Crystal, Space group, System, Functional, Remark, Result, expt.
hcp Rh, P63/mmc, at 4 gigapascals, PBEsol, -, "resistivity times mean free path, ρλ (along c) 2.638 10⁻¹⁶ Ω m²", -
In2GaAlAs4, I-42m, -, r²SCAN+rVV10+SOC, -, calculated smallest direct gap 0.645 eV, -
Al3PSb2, P3m1, -, PET-OMat-S (machine-learned potential), -, volume 26.9 Å³/atom, -
NbTaAu3Ag3S8, C222, -, PET-MAD-S 1.6 (machine-learned potential), -, volume 26.8 Å³/atom, -
Sn6STe5, P-3m1, at 2 gigapascals, LC-ωPBE, -, calculated smallest direct gap 3.318 eV, -
FeRu2Al, R-3m, -, r²SCAN, -, volume 13.1 Å³/atom, -
Nb2TaAs5, Cmc21, -, PET-OMat-S (machine-learned potential), -, lowest optical phonon at the zone centre (negative if imaginary) 38.87 cm⁻¹, -
PtAg5, Pmmm, -, BEEF-vdW, -, volume 18.0 Å³/atom, -
SnInCa2, P4/mmm, -, PET-OMat-S (machine-learned potential), -, bulk modulus 34 GPa, -
BiTi2, I4/mmm, (100) plane strained biaxially by +3%, r²SCAN, -, volume 20.8 Å³/atom, -
Pd4NbTa, Pmmm, -, r²SCAN+SOC, -, volume 15.6 Å³/atom, -
4H-ZnS, -, uniaxial strain ε = -1% along [0001], HSE06, -, calculated band gap 3.34 eV, "unstrained ZnS (4H, P63mc): band gap = 3.85 eV"
Pt3Ni, R-3m, -, PBEsol, -, volume 14.0 Å³/atom, -
AlBNAs, Pmm2, in the unit cell of AlBNP, HISS+SOC, -, density of states within about 0.2 eV of the Fermi level 0.132 states/eV per atom, -
Hg8Ca3Sr, Cm, -, PBEsol, -, calculated band gap 0.00 eV, -
AgNa2As, Cmcm, -, r²SCAN, -, volume 22.7 Å³/atom, AgNa2As (C2221): volume = 22.60 Å³/atom (diffraction)
Ti2HfHg3N6, C2/m, -, HSE06, without LO-TO splitting, highest zone-center phonon 768 cm-1, -
ReLi2Br4Cl2, P-1, -, PBEsol, not the ground state; doubtful: it includes the strain energy of another functional's geometry, formation energy -1.10 eV/atom, -
Ga2TiMg, P4/mmm, -, HSE03, -, calculated band gap 0.00 eV, -
Ni4Pt, I4/m, uniaxial strain ε = -1.5% along [110], r²SCAN, -, lattice constant c 3.627 Å; density 12.36 g/cm³; mean distance to the nearest neighbour 2.467 Å; shortest distance from Pt to its first shell of neighbours 2.526 Å; longest distance from Pt to its first shell of neighbours 2.565 Å; mean transverse strain 0.522 %, -
Hg2SeTe, P3m1, -, r²SCAN, -, volume 32.5 Å³/atom, -
Zn2Be2TeS3, Pm, -, SG4, -, volume 18.4 Å³/atom, -
CaCN2, R-3m, -, MS2, -, volume 14.5 Å³/atom, volume = 14.54 Å³/atom (diffraction)
Sb2SnSe5, P1, -, GW (G0W0@HSE06), -, calculated band gap 2.54 eV, -
Ti3NbSi4, Pmm2, -, PET-OMat-S (machine-learned potential), -, formation energy -0.46 eV/atom, -
AlGa3BP5, R3m, -, r²SCAN, -, volume 18.6 Å³/atom, -
LiGeNO, Pmmn, -, r²SCAN, -, electron effective mass 0.33 m_e, -
Al2Se5, C2/m, uniaxial strain ε = -3% along [010], LDA, -, lowest optical phonon at the zone centre (negative if imaginary) 50.99 cm⁻¹, -
In4As2NP, Cm, -, PBEsol, without LO-TO splitting, highest zone-center phonon 452 cm-1, -
BaClBr, P4/nmm, -, WC, -, calculated band gap 4.60 eV, -
Ag3Pd5, Cmmm, +1.6% axial strain along [010] at fixed cross-section, AM05, -, "density of states within about 0.2 eV of the Fermi level 0.834 states/eV per atom; energy relative to the unstrained cell 2.327 meV/atom; uniaxial stress, positive in tension 3.129 GPa", -
Na2O, P42/mnm, -, HISS, -, volume 16.1 Å³/atom, Na2O (Fm-3m): volume = 14.25 Å³/atom (diffraction)